monoclinic HfSnO₄ [P2₁/c], (0 0 1) surface, 10.8 Å thin film by PBE0@PBE => electron affinity 3.7 eV
trigonal In₃AlPAs₃ [P3m1], neutral Al on the P site (AlP), 32 atoms per supercell, pure elements as reference by DFT (PBEsol) (remark: doubtful) => formation energy 2.7 eV
3R-MoSSe by rev-vdW-DF2 => volume 19 Å³/atom
C49 TiSi₂ [Cmcm], (0 0 1) surface, 7.1 Å thin film by DFT (r2SCAN) => work function 4.5 eV [expt.: TiSi2 (Fddd): work function = 4 eV]
gray antimony (Sb), neutral lattice vacancy (VSb), supercell of 32 atoms by DFT (PBE) => density of states within about 0.4 eV of the Fermi level 0.338 states/eV per atom
hexagonal ordered Mo₀.₅W₀.₅N [P6̄m2], neutral W on the Mo site (WMo), 32 atoms per supercell, pure elements as reference by DFT (PBEsol) => formation energy 0.5 eV
orthorhombic Al₂InN₃ [Cmc2₁] by DFT (PBE) => mean distance from Al to its 4 nearest neighbours 1.909 Å
trigonal InAl₂P₃ [P3m1] by PET-OMat-S (machine-learned potential) => formation energy -0.5 eV/atom
rhombohedral ScAlO₃ [R3c], neutral vacant Sc site (VSc), supercell of 40 atoms by DFT (PBE) => net spin moment of the cell 3 μB, largest spin moment on one atom 0.393 μB
ThGeO4 [I41/amd] by DFT (r2SCAN) => bulk modulus 169 GPa [expt.: bulk modulus = 184 GPa (zircon, 300 K, high-pressure powder x-ray diffraction)]
rock-salt HfC, (0 0 1) surface, 7.0 Å thin film by DFT (LDA) (remark: doubtful: it includes the strain energy of another functional's geometry) => surface energy 2.3 J/m2 [expt.: HfC (phase not stated): mean surface energy = 1.825 J/m² (1773 K, multiphase equilibrium)]
orthorhombic Mo₄Ag [Fmmm], (0 1 0) surface, 4.4 Å thin film by DFT (LDA) (remark: doubtful: it includes the strain energy of another functional's geometry) => surface energy 2.5 J/m2